tetragonal AuI (gold iodide) (P4<sub>2</sub>/ncm, No. 138) by BLYP (remark: it relaxed far from the starting structure) → lattice constant a 5.676 Å, lattice constant c 22.994 Å; vs measured: a = 4.35, c = 13.73 Å (tetragonal, powder)
orthorhombic SbSeI (Pnma, No. 62) by DFT-r2SCAN → lattice constant a 9.051 Å, lattice constant b 4.170 Å, lattice constant c 10.827 Å; vs measured: a = 8.698, b = 4.127, c = 10.412 Å (diffraction, on the paper's own axes)
hexagonal Cs<sub>3</sub>As (cesium arsenide) (P6<sub>3</sub>cm, No. 185) by PBE0 → lattice constant a 10.941 Å, lattice constant c 11.283 Å; vs measured: a = 10.783, c = 11.147 Å (single crystal, 293 K, single-crystal X-ray diffraction)
beryllonite (sodium beryllium phosphate) by DFT-r2SCAN → lattice constant a 8.118 Å, lattice constant b 7.787 Å, lattice constant c 16.316 Å, cell angle β 119.78 degrees
rhombohedral AgAsSe<sub>2</sub> (R-3m, No. 166) by DFT-r2SCAN → lattice constant a 3.891 Å, lattice constant c 19.621 Å; vs measured: a = 3.915, c = 20.376 Å (diffraction)
Ti2Ga (P63/mmc) by revPBE+D3 → lattice constant a 4.434 Å, lattice constant c 5.332 Å; vs measured: a = 4.51, c = 5.5 Å (B8_2)
CsCl-type ScAl by DFT-r2SCAN → lattice constant a 3.369 Å; vs measured: a = 3.45 Å (CsCl type, 298 K)
NdPt2 (Fd-3m) by vdW-DF2 → lattice constant a 8.052 Å; vs measured: a = 7.694 Å (C15 Cu2Mg type)
alpha-BiB<sub>3</sub>O<sub>6</sub> (C2, No. 5) by r2SCAN+rVV10 → lattice constant a 7.240 Å, lattice constant b 4.765 Å, lattice constant c 6.475 Å, cell angle β 104.70 degrees; vs measured: a = 7.116, b = 4.993, c = 6.508 Å (monoclinic, crystal structure from earlier work, on the paper's own axes)
diaspore (AlO(OH)) (Pnma) by B3LYP → lattice constant a 9.478 Å, lattice constant b 2.861 Å, lattice constant c 4.454 Å; vs measured: a = 9.425, b = 2.845, c = 4.401 Å (diffraction, on the paper's own axes)
orthorhombic intermetallic LaNi (Cmcm, No. 63) by optB88-vdW → lattice constant a 3.840 Å, lattice constant b 10.831 Å, lattice constant c 4.367 Å; vs measured: a = 3.907, b = 10.81, c = 4.396 Å (on the paper's own axes)
Cu3Au-type PtCu<sub>3</sub> by r2SCAN+D3 → lattice constant a 3.660 Å; vs measured: a = 3.682 Å (ordered Cu3Au type)